With PBEsol, we obtain for GeSiTi2 (Pmmm, no. 47) a density of states within about 0.2 eV of the Fermi level of 0.590 states/eV per atom. With PBE, we obtain for θ-NTa (+3.6% [0001] uniaxial strain) a volume of 11.2 Å³ per atom. Measurements on unstrained NTa (P-6m2) find a volume of 10.78 Å³/atom (diffraction). Calculations on tetradymite-type Sb2SeTe2 (+3.6% strain along [0001], no Poisson relaxation) with PET-MAD-S 1.6+D3(BJ) (machine-learned potential) (remark: without LO-TO splitting) yield a top optical phonon of 188 cm⁻¹. In experiments on unstrained Sb2SeTe2 (rhombohedral tetradymite-type, R-3m), the highest zone-centre phonon is 168 cm⁻¹ (300 K, polarised micro-Raman). With HSE06, we obtain for CuAu-ordered AlAs2Ga (P-4m2, no. 115) a calculated smallest direct gap of 2.094 eV. With MS2, we obtain for GeSi (Pmna, no. 53) (under +4.5% shear between [100] and [010]) an energy relative to the unstrained cell of 6.346 meV/atom and a shear stress of 2.093 GPa. With HSE06, we obtain for Cs2CdPbBr6 (Fm-3m) a calculated smallest direct gap of 3.500 eV. Calculations on F8PbSr3 (Pm-3m, no. 221) (in the Ca3PbF8 lattice) with BLYP yield a calculated band gap of 5.37 eV. Calculations on GeMg2O6Ti (R3, no. 146) (10 GPa) with r2SCAN yield a hole mass (harmonic mean over directions) of 1.559 m_e. Calculations on CuInTe2 (C2/m, no. 12) (biaxial ε∥ = -1%, (100) plane) with PBE+D4 yield a volume of 24.3 Å³ per atom. Experiment gives unstrained CuInTe2 (I-42d) a volume of 29.33 Å³/atom (diffraction). Calculations on Hf4N5Ti (I4/mmm, no. 139) ((001) in-plane biaxial strain of +1%, no out-of-plane cell relaxation) with r2SCAN yield a density of states within about 0.2 eV of the Fermi level of 0.347 states/eV per atom, an energy relative to the unstrained cell of 4.689 meV/atom and a mean in-plane stress, positive in tension of 6.856 GPa. With PBE, we obtain for Al2LaLuO6 (P4/mmm, no. 123) a hole mass (harmonic mean over directions) of 0.836 m_e. With LDA, we obtain for β-Bi2Pd (biaxial ε∥ = -2.4%, (001) plane) a density of states within about 0.2 eV of the Fermi level of 0.401 states/eV per atom, a mean Fermi velocity of 9.047 10⁵ m/s, an energy relative to the unstrained cell of 10.67 meV/atom and a mean in-plane stress, positive in tension of -2.887 GPa. Calculations on 8H-SZn (P63mc, no. 186) (biaxial ε∥ = -1%, (0001) plane) with PBEsol yield a strain normal to the (0001) plane of 0.666 %. Calculations on Si3Sn3V10 (P-62m, no. 189) with SevenNet-0 (machine-learned potential) yield a bulk modulus of 145 GPa. With PBEsol+D3(BJ), we obtain for Ge3N8Si3 (R3, no. 146) (-3.6% [0001] uniaxial strain) a mean electron mass of 0.41 electron masses. Calculations on BGaO3 (R-3c, no. 167) (in the AlBO3 lattice) with PBEsol yield a static permittivity of 9.5. Calculations on CSiSn (P3m1, no. 156) with PET-MAD-S 1.6 (machine-learned potential) yield a volume of 17.3 Å³ per atom. Calculations on PbHgSSe (Pmm2) with MACE-MPA-0 (machine-learned potential) yield an energy of formation of -0.27 eV per atom. With PBEsol, we obtain for a sheet of Re3Te2Se2Br an electron affinity of 5.05 eV. Calculations on SbSn (P-6m2, no. 187) with rSCAN yield a volume of 27.2 Å³ per atom. In the lab, SbSn (Fm-3m) shows a volume of 28.79 Å³/atom (diffraction). Calculations on AuCu3-type In3Y with PBEsol yield a bulk modulus of 64 GPa. With mBJ, we obtain for Pb2TiSnO6 (P4/mmm) (remark: doubtful) a mean electron mass of 0.96 electron masses. With LDA, we obtain for 2H-Se2W (-4.5% [0001] uniaxial strain) a volume of 18.8 Å³ per atom. In experiments on unstrained Se2W (P63/mmc), the volume is 20.15 Å³/atom (diffraction). With LDA, we obtain for AlP (P63mc) (on the lattice of AlAs) (remark: without LO-TO splitting) a top optical phonon of 385 cm⁻¹.